With r²SCAN, we obtain for hexagonal BaAu5 (space group P6/mmm, #191) (+1.5% uniaxial strain along [1-100]) (remark: doubtful) a c lattice constant of 4.538 Å. As measured, unstrained BaAu5 (CaZn5 type, P6/mmm) has a = 5.69, c = 4.54 Å. With GGA-PBE, we obtain for CuPt-type InGaP2 (-2.4% biaxial strain in the (10-10) plane) a c lattice constant of 19.45 Å, a mass density of 4.473 g/cm³, a mean NN distance of 2.402 Å, a shortest Ga–X distance (X in the first shell) of 2.342 Å, a longest Ga–neighbour distance in the first coordination sphere of 2.457 Å and a strain perpendicular to the (10-10) plane of 1.645 %. Calculations on rhombohedral GaP (space group R-3m, #166) (+2% biaxial strain in the (11-20) plane) with GGA-PBEsol yield a c lattice constant of 19.45 Å, a mass density of 4.016 g/cm³, a mean NN distance of 2.306 Å, a shortest P–X distance (X in the first shell) of 2.228 Å, a longest P–neighbour distance in the first coordination sphere of 2.406 Å and a strain perpendicular to the (11-20) plane of -0.890 %. In the lab, unstrained GaP (cubic, F-43m) shows a density of 4.138 g/cm³ (300 K). With GGA-PBEsol, we obtain for trigonal GaAl2 (space group P-3m1, #164) (-2.4% biaxial strain in the (0001) plane) (remark: doubtful: the k-mesh, or the interpolation on it, may be too coarse) a c lattice constant of 7.285 Å, a mass density of 4.166 g/cm³, a mean NN distance of 2.795 Å, a shortest Ga–X distance (X in the first shell) of 2.795 Å, a longest Ga–neighbour distance in the first coordination sphere of 2.928 Å and a strain perpendicular to the (0001) plane of 3.540 %. With GGA-PBEsol, we obtain for Na2MnNiO4 (space group I-4m2) (-1.6% biaxial strain in the (100) plane) a c lattice constant of 8.385 Å, a mass density of 4.847 g/cm³, a mean NN distance of 1.917 Å, a shortest Ni–X distance (X in the first shell) of 1.852 Å, a longest Ni–neighbour distance in the first coordination sphere of 1.864 Å and a strain perpendicular to the (100) plane of 1.035 %. With GGA-PBEsol, we obtain for hexagonal ErPt5 (space group P6/mmm, #191) (-1.6% uniaxial strain along [11-20]) a c lattice constant of 4.405 Å, a mass density of 17.97 g/cm³, a mean NN distance of 2.702 Å, a shortest Er–X distance (X in the first shell) of 3.018 Å, a longest Er–neighbour distance in the first coordination sphere of 3.442 Å and an avg. transverse strain ε_T of 0.468 %. Calculations on tetragonal Li2ZnSnS4 (space group I-42m, #121) (+1.5% uniaxial strain along [100]) with GGA-PBE yield a c lattice constant of 11.53 Å, a mass density of 3.118 g/cm³, a mean NN distance of 2.397 Å, a shortest Sn–X distance (X in the first shell) of 2.438 Å, a longest Sn–neighbour distance in the first coordination sphere of 2.438 Å and an avg. transverse strain ε_T of -0.596 %. In the lab, unstrained Li2ZnSnS4 (phase not stated) shows a density of 3.173 g/cm³ (calculated from X-ray cell). With PBE+D3(BJ), we obtain for trigonal TaMoS4 (space group P-3m1, #164) (-1.6% biaxial strain in the (10-10) plane) a c lattice constant of 23.63 Å, a mass density of 6.381 g/cm³, a mean NN distance of 2.422 Å, a shortest Mo–X distance (X in the first shell) of 2.404 Å, a longest Mo–neighbour distance in the first coordination sphere of 2.420 Å and a strain perpendicular to the (10-10) plane of 0.549 %. With GGA-PBEsol, we obtain for TiVO4 (space group P-421m) (-1.5% biaxial strain in the (100) plane) a c lattice constant of 5.698 Å, a mass density of 4.526 g/cm³, a mean NN distance of 1.897 Å, a shortest V–X distance (X in the first shell) of 1.875 Å, a longest V–neighbour distance in the first coordination sphere of 1.941 Å and a strain perpendicular to the (100) plane of 1.856 %. With GGA-PBEsol, we obtain for tetragonal Sr3HfTiO7 (space group I4mm, #107) (-1.2% uniaxial strain along [100]) a c lattice constant of 20.51 Å, a mass density of 6.129 g/cm³, a mean NN distance of 2.119 Å, a shortest Ti–X distance (X in the first shell) of 1.924 Å, a longest Ti–neighbour distance in the first coordination sphere of 2.007 Å and an avg. transverse strain ε_T of 0.242 %. Calculations on tetragonal SrRu2As2 (space group I4/mmm, #139) (-1% uniaxial strain along [100]) with GGA-PBEsol yield a c lattice constant of 11.05 Å, a mass density of 7.675 g/cm³, a mean NN distance of 2.584 Å, a shortest Ru–X distance (X in the first shell) of 2.402 Å, a longest Ru–neighbour distance in the first coordination sphere of 2.412 Å and an avg. transverse strain ε_T of 0.452 %. Measurements on unstrained SrRu2As2 (ThCr2Si2-type tetragonal, I4/mmm) find a = 4.171, c = 11.184 Å (powder XRD). With GGA-PBE, we obtain for rhombohedral GeSi9 (space group R3m, #160) (+2% uniaxial strain along [1-100]) a c lattice constant of 47.41 Å, a mass density of 2.577 g/cm³, a mean NN distance of 2.373 Å, a shortest Ge–X distance (X in the first shell) of 2.401 Å, a longest Ge–neighbour distance in the first coordination sphere of 2.425 Å and an avg. transverse strain ε_T of -0.383 %. Calculations on Cu3TeS3Cl (space group R3m) (-0.8% biaxial strain in the (10-10) plane) with GGA-PBE yield a c lattice constant of 10.25 Å, a mass density of 4.569 g/cm³, a mean NN distance of 2.325 Å, a shortest Cl–X distance (X in the first shell) of 2.462 Å, a longest Cl–neighbour distance in the first coordination sphere of 2.467 Å and a strain perpendicular to the (10-10) plane of 0.700 %. Experimentally, unstrained Cu3TeS3Cl (R3m) has a = 7.361, c = 10.401 Å (293 K, diffraction). With GGA-PBE, we obtain for tetragonal GaH2F (space group P4/mmm, #123) a c lattice constant of 3.984 Å. With GGA-PBEsol, we obtain for hexagonal ZrTi5 (space group P-6m2, #187) (+3% uniaxial strain along [11-20]) a c lattice constant of 14.00 Å, a mass density of 5.137 g/cm³, a mean NN distance of 2.822 Å, a shortest Ti–X distance (X in the first shell) of 2.793 Å, a longest Ti–neighbour distance in the first coordination sphere of 3.087 Å and an avg. transverse strain ε_T of -1.066 %. With GGA-PBE, we obtain for shandite Co3Sn2S2 (+3% biaxial strain in the (10-10) plane) a c lattice constant of 13.56 Å, a mass density of 6.941 g/cm³, a mean NN distance of 2.322 Å, a shortest Sn–X distance (X in the first shell) of 2.670 Å, a longest Sn–neighbour distance in the first coordination sphere of 3.005 Å and a strain perpendicular to the (10-10) plane of -2.238 %. Experiment gives unstrained Co3Sn2S2 (rhombohedral, R-3m) c = 13.139 Å (110 K) and a density of 7.23 g/cm³ (calculated from lattice parameters).